With r²SCAN+rVV10, we obtain for BiK18P5 (space group P-6m2) a formation energy per atom of -0.4 eV atom⁻¹.
Calculations on CoCr2Sc (space group Imma) with DFT (r2SCAN) yield a magnetic moment per atom of 0.0 μB/atom.
Calculations on ZrYAsS5 (space group P21/c) with r²SCAN+rVV10 yield a calculated band gap Eg of 1.6 eV.
With DFT (r2SCAN), we obtain for Ga2Ni3As (space group Pnma) a mean atomic volume of 13 A^3/atom.
With r²SCAN+U, we obtain for VMgSiO4 (space group Imma) a mean atomic volume of 10 A^3/atom.
Calculations on TaSc2FeS6 (space group P21/m) with r²SCAN+rVV10 yield a mean atomic volume of 20 A^3/atom.
With PET-MAD, harmonic, on a structure that the potential relaxed and DFT didn't, we obtain for WIn2N4 (space group Cmcm) a lowest Γ-point optical phonon frequency from a machine-learned potential (negative if imaginary) of 57 cm⁻¹, a highest zone-centre mode wavenumber from an ML force field neglecting LO/TO splitting of 947 cm⁻¹, a lowest vibrational wavenumber among modes that double the unit cell (machine-learned force field, negative when imaginary) of 50 cm⁻¹, a most negative phonon frequency (MLIP, 0 if no imaginary modes) of 0 cm⁻¹, a highest phonon frequency from a machine-learned interatomic potential of 953 cm⁻¹ and an average phonon frequency from a machine-learning interatomic potential of 365 cm⁻¹.
With r²SCAN+rVV10, we obtain for MoCrGaTe4 (space group P4/nmm) (remark: the magnetic order is undecided) a magnetic moment per atom of 0.0 μB/atom.
With DFT (r2SCAN), we obtain for Cr5Ge (space group P4/mmm) a maximum local magnetic moment of 2.59 Bohr magnetons, a saturation magnetisation μ_0M_s of 0.30 T and a modulus of the electron spin polarization P(EF) of 75 %.
With r²SCAN+rVV10, we obtain for ZnGe2P2 (space group C2) a calculated lowest direct bandgap of 0.81 eV.
With DFT (r2SCAN), we obtain for LiCrS2 (space group P63mc) a theoretical density of 3.24 g/cm3, an energy above the lowest-energy combination of other phases of 5 meV atom⁻¹ and a cohesive energy Ec of 4.04 eV atom⁻¹. When LiCrS2 (ordered NiAs type, P-3m1) is measured, the density is 3.26 g/cm³ (X-ray density, X-ray diffraction).
Calculations on ZrO(C2O4) (space group P-1) with r²SCAN+rVV10 yield a mean atomic volume of 12 A^3/atom.
Calculations on VMo2N4 (space group Pnnm) (double counting: following, bands: r2scan, kelvin: 600) with r²SCAN+DMFT at 600 K yield a magnetic-ion contribution to the states at the poorer edge of the DMFT gap (0 if there is no gap or a wide band sets it) of 0.00 %.
With DFT (r2SCAN), we obtain for VFe (space group Fd-3m) a magnetic moment per atom of 0.5 μB/atom. When VFe (Pm-3m) is measured, the net moment is 0.41 μB/atom (roughly).
With PET-MAD, in a cluster expansion on structures that the potential relaxed and DFT didn't, we obtain for ScY3O6 (space group R-3) (pair: Sc Y) (remark: or higher) a complete disordering temperature (MLIP-based cluster expansion) of 4000 K.
Calculations on Cd4CuO5 (space group I4/m) with r²SCAN+U yield a maximum local magnetic moment of 0.69 Bohr magnetons, a saturation magnetisation μ_0M_s of 0.00 T and an energy gain of the FM state over the most stable alternative spin configuration of -2 meV per magnetic atom.